DFT results

MnCr4Te8 in R-3m / r2SCAN+rVV10 / modulus of rigidity: 20.8 GPa / Young's modulus E: 53.5 GPa / lateral contraction ratio ν: 0.29 / ρ_calc: 6.27 g/cm3 / bulk modulus of elasticity: 41.2 GPa / universal anisotropic index: 0.55
tetragonal Hf2NbSn in P4/mmm, No. 123 / DFT-r2SCAN / modulus of rigidity: 54.9 GPa / Young's modulus E: 144 GPa / lateral contraction ratio ν: 0.31 / ρ_calc: 11.4 g/cm3 / bulk modulus of elasticity: 126 GPa / universal anisotropic index: 1.0
cubic ZrFe4P12 in Im-3, No. 204 / DFT-r2SCAN / modulus of rigidity: 135 GPa / Young's modulus E: 320 GPa / lateral contraction ratio ν: 0.19 / ρ_calc: 4.95 g/cm3 / bulk modulus of elasticity: 171 GPa / universal anisotropic index: 0.02
monoclinic ScPtAlSi in C2/m, No. 12 / DFT-r2SCAN / modulus of rigidity: 74.1 GPa / Young's modulus E: 190 GPa / lateral contraction ratio ν: 0.28 / ρ_calc: 7.49 g/cm3 / bulk modulus of elasticity: 142 GPa / universal anisotropic index: 0.32
triclinic VO2 in P-1, No. 2 / r2SCAN+U / modulus of rigidity: 64.6 GPa / Young's modulus E: 166 GPa / lateral contraction ratio ν: 0.29 / ρ_calc: 4.11 g/cm3 / bulk modulus of elasticity: 121 GPa / universal anisotropic index: 0.88 [measured: VO2 (P21/c): density 4.65 g/cm³ (specific gravity); VO2 (monoclinic M1, P21/c): bulk modulus 194 GPa (single crystal, 300 K, single-crystal XRD equation of state)]
EuHgSnS4 in Ama2 / r2SCAN+rVV10 / modulus of rigidity: 21.0 GPa / Young's modulus E: 54.1 GPa / lateral contraction ratio ν: 0.29 / ρ_calc: 5.70 g/cm3 / bulk modulus of elasticity: 40.6 GPa / universal anisotropic index: 0.44 [measured: EuHgSnS4 (orthorhombic): density 5.599 g/cm³ (single crystal, calculated from X-ray cell)]
orthorhombic LaZn10Al2 in Fmmm, No. 69 / DFT-r2SCAN / modulus of rigidity: 53.1 GPa / Young's modulus E: 132 GPa / lateral contraction ratio ν: 0.25 / ρ_calc: 6.72 g/cm3 / bulk modulus of elasticity: 86.2 GPa / universal anisotropic index: 0.30
rhombohedral Ba3Gd4O9 in R32, No. 155 / DFT-r2SCAN / modulus of rigidity: 44.4 GPa / Young's modulus E: 117 GPa / lateral contraction ratio ν: 0.32 / ρ_calc: 6.94 g/cm3 / bulk modulus of elasticity: 106 GPa / universal anisotropic index: 0.37
tetragonal La6AlSn in P4/mmm, No. 123 / DFT-r2SCAN / modulus of rigidity: 23.8 GPa / Young's modulus E: 59.7 GPa / lateral contraction ratio ν: 0.26 / ρ_calc: 6.41 g/cm3 / bulk modulus of elasticity: 40.8 GPa / universal anisotropic index: 0.37
Mn3Pd5 in P4/mmm / DFT-r2SCAN / modulus of rigidity: 62.6 GPa / Young's modulus E: 165 GPa / lateral contraction ratio ν: 0.32 / ρ_calc: 9.80 g/cm3 / bulk modulus of elasticity: 149 GPa / universal anisotropic index: 1.0
tetragonal Y2Pt4GaAl3 in P-4m2, No. 115 / DFT-r2SCAN / modulus of rigidity: 29.8 GPa / Young's modulus E: 83.4 GPa / lateral contraction ratio ν: 0.40 / ρ_calc: 10.1 g/cm3 / bulk modulus of elasticity: 142 GPa / universal anisotropic index: 3.2
hexagonal Zr6CrTe2 in P-62m, No. 189 / DFT-r2SCAN / modulus of rigidity: 50.2 GPa / Young's modulus E: 130 GPa / lateral contraction ratio ν: 0.30 / ρ_calc: 7.23 g/cm3 / bulk modulus of elasticity: 105 GPa / universal anisotropic index: 0.46
Y2VRu3 in P63/mmc / DFT-r2SCAN / modulus of rigidity: 33.2 GPa / Young's modulus E: 93.0 GPa / lateral contraction ratio ν: 0.40 / ρ_calc: 8.39 g/cm3 / bulk modulus of elasticity: 155 GPa / universal anisotropic index: 2.4
LaFeAl11 in C2/m / DFT-r2SCAN / modulus of rigidity: 48.6 GPa / Young's modulus E: 123 GPa / lateral contraction ratio ν: 0.26 / ρ_calc: 3.71 g/cm3 / bulk modulus of elasticity: 85.4 GPa / universal anisotropic index: 0.42
orthorhombic Ca5Sb2As2 in Cmce, No. 64 / r2SCAN+rVV10 / modulus of rigidity: 23.7 GPa / Young's modulus E: 61.1 GPa / lateral contraction ratio ν: 0.29 / ρ_calc: 3.99 g/cm3 / bulk modulus of elasticity: 47.8 GPa / universal anisotropic index: 1.3
orthorhombic ScRh5 in Cmmm, No. 65 / DFT-r2SCAN / modulus of rigidity: 113 GPa / Young's modulus E: 290 GPa / lateral contraction ratio ν: 0.28 / ρ_calc: 10.7 g/cm3 / bulk modulus of elasticity: 224 GPa / universal anisotropic index: 0.36
orthorhombic TbNiGa in Pnma, No. 62 / DFT-r2SCAN / modulus of rigidity: 25.8 GPa / Young's modulus E: 71.1 GPa / lateral contraction ratio ν: 0.38 / ρ_calc: 8.95 g/cm3 / bulk modulus of elasticity: 96.7 GPa / universal anisotropic index: 1.7
orthorhombic Sr3TeSe2 in Immm, No. 71 / r2SCAN+rVV10 / modulus of rigidity: 27.8 GPa / Young's modulus E: 68.4 GPa / lateral contraction ratio ν: 0.23 / ρ_calc: 4.65 g/cm3 / bulk modulus of elasticity: 42.5 GPa / universal anisotropic index: 0.75
cubic VCrRuAl in F-43m, No. 216 / DFT-r2SCAN / modulus of rigidity: 114 GPa / Young's modulus E: 285 GPa / lateral contraction ratio ν: 0.24 / ρ_calc: 7.13 g/cm3 / bulk modulus of elasticity: 185 GPa / universal anisotropic index: 0.20
TiNbSi2As2 in P4mm / DFT-r2SCAN / modulus of rigidity: 102 GPa / Young's modulus E: 250 GPa / lateral contraction ratio ν: 0.22 / ρ_calc: 6.02 g/cm3 / bulk modulus of elasticity: 148 GPa / universal anisotropic index: 0.22
orthorhombic FeRu5Al6 in Immm, No. 71 / DFT-r2SCAN / modulus of rigidity: 119 GPa / Young's modulus E: 298 GPa / lateral contraction ratio ν: 0.25 / ρ_calc: 7.52 g/cm3 / bulk modulus of elasticity: 201 GPa / universal anisotropic index: 0.12
Sr4Bi6O19 in I23 / DFT-r2SCAN / modulus of rigidity: 30.9 GPa / Young's modulus E: 78.0 GPa / lateral contraction ratio ν: 0.26 / ρ_calc: 6.91 g/cm3 / bulk modulus of elasticity: 54.5 GPa / universal anisotropic index: 1.7
rhombohedral Ni2PdSi4 in R-3m, No. 166 / DFT-r2SCAN / modulus of rigidity: 70.4 GPa / Young's modulus E: 186 GPa / lateral contraction ratio ν: 0.32 / ρ_calc: 5.88 g/cm3 / bulk modulus of elasticity: 170 GPa / universal anisotropic index: 0.76
orthorhombic BaHf4N6 in Cmcm, No. 63 / DFT-r2SCAN / modulus of rigidity: 110 GPa / Young's modulus E: 278 GPa / lateral contraction ratio ν: 0.26 / ρ_calc: 10.4 g/cm3 / bulk modulus of elasticity: 192 GPa / universal anisotropic index: 0.27